Calculated properties

With vdW-DF-cx, we obtain for half-Heusler TiNiSb a magnetic moment per atom of 0.00 μB per atom. Experimentally, NiF2 (P42/mnm) has a = 4.65, c = 3.083 Å (rutile). With PBEsol, we obtain for rutile NiF2 a unit-cell parameter a of 4.634 angstrom and a lattice parameter c of 3.039 angstrom. Experimentally, BiNbO4 (Pnna) has a = 5.683, b = 11.717, c = 4.985 Å (diffraction, on the paper's own axes). With BLYP, we obtain for α-BiNbO4 a unit-cell parameter a of 5.899 angstrom, a length of lattice vector b of 11.973 angstrom and a lattice parameter c of 5.148 angstrom. In experiments on InI (Cmcm), a = 4.763, b = 12.781, c = 4.909 Å (diffraction, on the paper's own axes). Calculations on orthorhombic InI [No. 63] with BLYP (remark: it relaxed far from the starting structure) yield a unit-cell parameter a of 5.161 angstrom, a length of lattice vector b of 22.793 angstrom and a lattice parameter c of 5.162 angstrom. In the lab, BaO (Fm-3m) shows an electronic permittivity of 3.83. With PBEsol, we obtain for rock-salt BaO (geometry optimized with r2SCAN) (remark: on the structure from r²SCAN) an ε∞ of 4.26. In experiments on Na2SO4 (Fddd), the static permittivity is 7.9 (298 K). With RPBE, we obtain for thenardite (Na2SO4) a static relative permittivity of 6.8. Calculations on NaNO2 [Imm2] with RPBE yield an elastic constant C33 of 44.1 GPa, an elastic constant C44 of 10.6 GPa and an elastic constant C66 of 8.4 GPa. In the lab, Li2Se (Fm-3m) shows a formation enthalpy of -401.8 kJ/mol. With SCAN, we obtain for antifluorite Li2Se a ΔEf of -1.42 eV atom⁻¹. With LDA, we obtain for α-KLuW2O8 a maximum Gamma-point phonon wavenumber with the LO-TO correction of 941 1/cm. In experiments on VSi2 (P6422), the Debye temperature is 665 K (calorimetric, low-temperature specific heat). With PBE0, we obtain for C40 VSi2 [No. 181] a ΘD of 850 K. With vdW-DF-cx, we obtain for hexagonal Sc5Ga3 [No. 193] a cell volume per atom of 20.4 Å^3/atom. With PBE, we obtain for monoclinic Na7Co2O6 [No. 15] a unit-cell parameter a of 14.870 angstrom, a length of lattice vector b of 5.795 angstrom, a lattice parameter c of 10.583 angstrom and a lattice angle β of 105.00 degrees. As measured, TlCl (Pm-3m) has a shear modulus of 9.3 GPa, a Young's modulus of 24 GPa, a Poisson's ratio of 0.324 (CsCl type, 298 K, Hill average from single-crystal constants, ultrasonic pulse), a C11 of 40.1 GPa (single crystal) and a C12 of 15.5 GPa (single crystal). Calculations on cubic TlCl [No. 221] with revTPSS yield a rigidity modulus μ of the isotropic aggregate of 12.4 GPa, a tensile modulus (isotropic) of 32.2 GPa, an aggregate Poisson's ratio of 0.301, an elastic constant C11 of 44.8 GPa, an elastic constant C12 of 18.1 GPa and an elastic constant C13 of 18.1 GPa. When CeB6 (Pm-3m) is measured, the ordered moment is 0.7 μB (CaB6 type, for Ce, 1.3 K). With r²SCAN, we obtain for cubic CeB6 [No. 221] a spin magnetic moment of Ce of 0.94 μB. Experiment gives LiGaSe2 (Pna21) a = 6.832, b = 8.237, c = 6.535 Å (diffraction, on the paper's own axes). Calculations on orthorhombic LiGaSe2 with HSEsol yield a unit-cell parameter a of 6.815 angstrom, a length of lattice vector b of 8.215 angstrom and a lattice parameter c of 6.523 angstrom. Calculations on L12 Zr3Al with MS2 yield a spin magnetic moment of Zr of 0.00 μB. As measured, Ti3O5(OH)2 (layered trititanate, C2/m) has a band gap of 3.65 eV (nanostructure, UV-vis diffuse reflectance). With DD-r2SCANH, we obtain for monoclinic Ti3O5(OH)2 [No. 12] (cell and ions relaxed in r2SCAN+rVV10) a computed bandgap of 5.71 eV. Calculations on tetragonal ScAg2 [No. 139] with PBE+D3 yield a ΔEf of -0.33 eV atom⁻¹. Calculations on D023 HfAl3 [No. 139] with BLYP yield a cell volume per atom of 17.8 Å^3/atom. Calculations on fayalite (Fe2SiO4) with MS2 yield a computed bandgap of 1.96 eV. Experiment gives BaHgS2 (Pmc21) a volume of 27.86 Å³/atom (296 K, diffraction). With SCAN, we obtain for orthorhombic BaHgS2 [No. 26] a cell volume per atom of 28.3 Å^3/atom. Experimentally, Co2VGa (Fm-3m) has a saturation moment per atom of 0.487 μB (L2_1). Calculations on Heusler Co2VGa with MS2 yield a magnetic moment per atom of 0.50 μB per atom. With LDA, we obtain for GdRu2 [P63/mmc] a spin magnetic moment of Gd of 6.95 μB and a spin magnetic moment of Ru of 0.10 μB. Experimentally, NiWO4 (P2/c) has a smallest direct gap of 3.0 eV (nanostructure, UV-Vis-NIR absorbance). Calculations on monoclinic NiWO4 [No. 13] (at the r2SCAN+U geometry) with G0W0 from HSE06 yield a computed Eg^dir of 4.68 eV.